Simulation summary

Q: What does HSE give for Ga2Ca5As6 (space group Pbam)?
A: The mean atomic volume is 24.0 Å³/atom.
Experimentally, it has a volume of 23.90 Å³/atom (diffraction).

Q: What does r²SCAN give for Sm2Ir2Ga (space group Immm)?
A: The mean atomic volume is 20.9 Å³/atom.

Task: estimate the r²SCAN result for BeNb3C (space group Cmcm).
Answer: mean atomic volume 13.8 Å³/atom

Q: What does r²SCAN give for Sc2Dy3S7 (space group C2/m)?
A: The mean atomic volume is 21.1 Å³/atom.

Q: What does r²SCAN give for ZrNi2Si2 (space group P4/nmm) (no spin)?
A: The mean atomic volume is 13.5 Å³/atom.
In experiments on ZrNi2Si2 (I4/mmm), the volume is 13.61 Å³/atom (diffraction).

Task: estimate the r²SCAN result for W3HfRb2O12 (space group R-3m).
Answer: mean atomic volume 15.6 Å³/atom

Q: What does r²SCAN give for V3B2 (space group P4/mbm) (NM calculation)?
A: The mean atomic volume is 9.8 Å³/atom.
When V3B2 (P4/mbm) is measured, the volume is 10.02 Å³/atom (diffraction).

Q: What does HSE06+D3 give for tetradymite-type Bi2TeSe2?
A: The mean atomic volume is 28.9 Å³/atom.
Measurements on it find a volume of 29.43 Å³/atom (diffraction).